DFT results

HSEsol predicts that In2GaAlAs4 in #8 (+4.5% shear deformation between [100] and [010]) (remark: doubtful: the step to a band edge, which was taken from another method's bands, may not hold here) has a calculated minimum direct energy gap of 0.593 eV. HSE06 predicts that sodium hexachlorotitanate(IV) (Na2TiCl6) in #225 has a calculated minimum direct energy gap of 3.361 eV. HSE06@PBE predicts that cubic dirubidium selenide has a calculated minimum direct energy gap of 2.956 eV. PBE+U gives Pb2HfTiO6 in #225 (under biaxial strain of +0.75% in the (001) plane) a calculated minimum direct energy gap of 2.431 eV. HSE06 gives SnSi2O6 in C2 a calculated minimum direct energy gap of 5.454 eV. rSCAN predicts that beta-Zn2V2O7 in C2/m (-3.6% uniaxial strain along [100]) has a calculated minimum direct energy gap of 2.320 eV. Experiment gives unstrained BAs (zinc blende, F-43m) a smallest direct gap of 4.12 eV (300 K, spectroscopic ellipsometry). HSEsol predicts that BAs in F-43m (on the lattice of BP) has a calculated minimum direct energy gap of 4.351 eV. r2SCANh gives MgCdTe2 in R3m a calculated minimum direct energy gap of 2.421 eV. GW (G0W0 from PBE) gives BC2N in #25 (under biaxial strain of -2.25% in the (100) plane) a calculated minimum direct energy gap of 3.340 eV. HSE06 gives ordered Ge0.5Sn0.5O2 in #65 a calculated minimum direct energy gap of 2.779 eV. HSE06 gives pyrochlore lead pyrotantalate a calculated minimum direct energy gap of 2.619 eV. r2SCAN predicts that ordered Sc0.5Al0.5N in #123 has a calculated minimum direct energy gap of 1.161 eV. vdW-DF-cx gives GeSiO4 in C2 (-3.6% biaxial strain in the (001) plane, other dimensions held) a calculated minimum direct energy gap of 4.271 eV. When MgSiN2 (Pna21) is measured, the smallest direct gap is 6.35 eV (film, optical transmittance). GLLB-SC gives orthorhombic MgSiN2 in Pna21 a calculated minimum direct energy gap of 7.061 eV. PBE gives Ge2ZrTiO6 in I4mm a calculated minimum direct energy gap of 2.489 eV. PBE gives Ta3NbO10 in Pm (at 15 GPa) a calculated minimum direct energy gap of 2.625 eV. Experimentally, unstrained CsPbBr1.5Cl1.5 (alloy, Pnma) has a band gap of 2.6 eV (diffuse reflectance). rev-vdW-DF2 predicts that Cs2Pb2Br3Cl3 in #166 (under biaxial strain of +1% in the (0001) plane) has a calculated minimum direct energy gap of 1.835 eV. PBE gives YGa2Al3N6 in #156 a calculated minimum direct energy gap of 2.410 eV. HSE06@PBE gives W2TeO9 in #65 (under uniaxial strain of -1.2% in the [001] direction) a calculated minimum direct energy gap of 3.110 eV. Measurements on AgI (P63mc) find a band gap of 2.8 eV (wurtzite, 300 K). PBE+D3(BJ) gives β-silver monoiodide in #186 (from an initial WZ structure) a calculated minimum direct energy gap of 1.369 eV. PBEsol gives Zn2HfSnO6 in #146 (under uniaxial strain of -0.5% in the [11-20] direction) a calculated minimum direct energy gap of 2.636 eV. PBEsol predicts that ordered Ge0.2Si0.8 in #166 (under biaxial strain of -1.5% in the (0001) plane) has a calculated minimum direct energy gap of 1.355 eV. HSE06@PBE predicts that ordered Sn0.5Si0.5O2 in #82 (under biaxial strain of -0.5% in the (110) plane) has a calculated minimum direct energy gap of 5.364 eV. B3LYP predicts that Cd2Hg2SeTe3 in #160 (under biaxial strain of +1.5% in the (0001) plane) has a calculated minimum direct energy gap of 0.570 eV.